[HISS+SOC] Li2TeCl6 (space group P-31m, #162), nanosheet, 1L: E_vac − E_VBM = 8.16 eV
[r2SCAN+D4+SOC] Ag2Zn3Al2 (space group C2/m), neutral Zn-on-Ag antisite, 28-atom cell, from the pure elements (remark: doubtful: it includes the strain energy of another functional's geometry): formation enthalpy = 0.10 eV
[HSE06+D3(BJ)] titanium ditelluride (TiTe2) (space group P63mc, #186), nanosheet, 2 ML (remark: doubtful): E_vac − EF = 4.79 eV [measured: TiTe2 (1T-CdI2 type, P-3m1): work function = 5.5 eV ((001) face, very-low-energy electron diffraction)]
[rSCAN] LaTlInBiSe4 (space group P2/m) (remark: doubtful: it includes the strain energy of another functional's geometry): formation energy per atom = -1.02 eV per atom
[DFT-r2SCAN] MgZn7Se2Te6 (space group P1), neutral Te interstitial, 32-atom cell, from the pure elements: formation enthalpy = 2.28 eV
[MACE-MPA-0 (machine-learned potential)] ZrPt4Hg3Au (space group Fmm2, #42) (remark: doubtful: it relaxed to a cell whose proportions differ from the given one's by over 8%): volume = 18.0 Å^3/atom
[DFT-PBEsol] K3BP2(110) surface (space group C2/c, #15), film thickness 6.2 Å: E_vac − E_CBM = 1.53 eV
[DFT (LDA)] Ta4FeP (space group P4/mcc), W substituting for Ta, 1 in 16: electronic DOS in a window of about ±0.4 eV centered on the Fermi energy = 0.840 states/eV per atom